Calculated properties

Crystal & Space group & System & Functional & Remark & Result & experimental value \\
\hline
(11$\bar{2}$0)-oriented rhombohedral PbSiGe$_2$ surface & R3m & t$_{film}$ = 6.3 Å & PET-MAD-S 1.6 (machine-learned potential) & - & surface energy 0.65 J m-2 & - \\
(101)-oriented tetragonal zirconium silicide Zr$_2$Si surface & I4/mcm & t$_{film}$ = 4.1 Å & GGA-PBEsol & - & workfunction 3.52 eV & - \\
rock-salt NiO & - & - & GGA-PBEsol & doubtful: the k-mesh, or the interpolation on it, may be too coarse & net spin moment 0.34 μ_B/atom & - \\
B1 ZnO & - & - & GGA-PBE & - & a-axis length 4.326 Å; volumetric mass density 6.676 g cm⁻³; average nearest-neighbor distance 2.163 Å; minimum distance between any two atoms 2.163 Å & a = 4.275 Å (rocksalt, high-pressure phase, X-ray diffraction), density = 6.91 g/cm³ (rock salt) \\
NiSi2 & Fm-3m & - & GGA-PBEsol & - & cell volume per atom 13.0 A^3/atom & volume = 13.17 Å³/atom (diffraction) \\
Ge$_3$N$_4$ & - & (0001) film, thickness t ≈ 8 Å & PBE0@PBE & - & calculated minimum direct band gap 2.581 eV & - \\
wurtzite Si$_{0.5}$Ge$_{0.5}$ & - & - & r²SCAN & - & cell volume per atom 21.3 A^3/atom & - \\
orthorhombic ordered LiCl$_{0.75}$Br$_{0.25}$ & Cmmm & tellurium at the chlorine position ($\mathrm{Te_{Cl}}$) (site 2 of 2), 1 in every 12 substituted & RPBE & - & total spin magnetic moment of the cell 1 Bohr magnetons; maximum atom-resolved spin moment 0.635 Bohr magnetons & - \\
monoclinic ordered Mg$_{0.5}$Zn$_{0.5}$Cl$_2$ & C2/m & - & PBE+D3(BJ) & - & calculated band gap 4.57 eV & - \\
TaNbTc2 & - & (110) film, about 9 Å thick, with Ti for the outermost Ta & GGA-PBE & - & workfunction 4.44 eV & - \\
(110)-oriented L10 FePd surface & P4/mmm & t$_{film}$ = 7.7 Å & GGA-PBE & - & net spin moment 1.72 μ_B/atom & - \\
HfZrSiGeO8 & I-4m2 & - & SevenNet-l3i5 (machine-learned potential) & - & polycrystalline shear modulus in the Voigt-Reuss-Hill approximation 86.78 GPa; Hill-averaged Young's modulus 227.8 GPa; elastic stiffness constant C$_{11}$ 356.9 GPa; elastic stiffness constant C$_{12}$ 70.58 GPa; elastic stiffness constant C$_{13}$ 139.6 GPa; elastic stiffness constant C$_{33}$ 437.5 GPa & - \\
trigonal In$_3$P$_2$Sb & P3m1 & - & GGA-PBEsol & doubtful & elastic stiffness constant C$_{44}$ 22.66 GPa; ν$_{VRH}$ 0.326; H$_V$ (empirical estimate) 3.340 GPa; longitudinal sound velocity v$_l$ (polycrystalline) 4.071 km/s; aggregate shear-wave velocity V$_S$ 2.066 km/s; Debye temperature from elastic constants 226.5 K & - \\
triclinic ReSSe & P$\bar{1}$ & - & PBE+D3(BJ) & - & calculated minimum direct band gap 1.206 eV & ReSSe (alloy, P-1): optical gap = 1.39 eV (exciton peak in optical absorption) \\
(010)-oriented monoclinic scandium vanadium boride ScVB$_2$ surface & P2$_1$/m & t$_{film}$ = 6.1 Å & GGA-PBE & - & workfunction 3.64 eV & - \\
rhombohedral ordered ScIn$_{0.5}$Ga$_{0.5}$O$_3$ & R3 & neutral interstitial scandium ($\mathrm{Sc_{i}}$), 40-atom supercell & GGA-PBEsol & - & largest displacement magnitude among host-lattice atoms 0.657 Å & - \\
CsKH2F4 & I422 & - & DFT-LDA & - & formation energy -2.49 eV/atom & - \\
orthorhombic Ti$_2$CN & Pmmn & sulfur at the nitrogen position ($\mathrm{S_{N}}$), 1 in every 8 substituted & GGA-PBE & - & average DOS within approximately ±0.4 eV of the Fermi level 0.319 states/eV per atom & - \\
monoclinic ZrSnS$_2$Se$_2$ & Pm & - & DFT-LDA & doubtful: it includes the strain energy of another functional's geometry & formation energy -0.90 eV/atom & - \\
trigonal BaSr$_4$Ta$_2$Nb$_2$O$_{15}$ & P3m1 & - & GGA-PBE & doubtful: it includes the strain energy of another functional's geometry & formation energy -2.94 eV/atom & - \\
trigonal ordered CuS$_{0.5}$Se$_{0.5}$ & P3m1 & - & GGA-PBE & - & a-axis length 3.885 Å; lattice parameter c 17.12 Å & - \\
B-Ta2O5 & C2/c & - & SevenNet-l3i5 (machine-learned potential) & - & cell volume per atom 12.4 A^3/atom & Ta2O5 (Pmmm): volume = 12.73 Å³/atom (diffraction) \\
trigonal Al$_2$BAs$_3$ & P3m1 & selenium at the arsenic position ($\mathrm{Se_{As}}$) (next to 1 B), 1 in every 12 substituted & GGA-PBE & - & substitutional energy 0.36 eV & - \\
orthorhombic Ba$_2$SrZr$_2$SnO$_9$ & Cmmm & - & r²SCAN & - & formation energy -3.22 eV/atom & - \\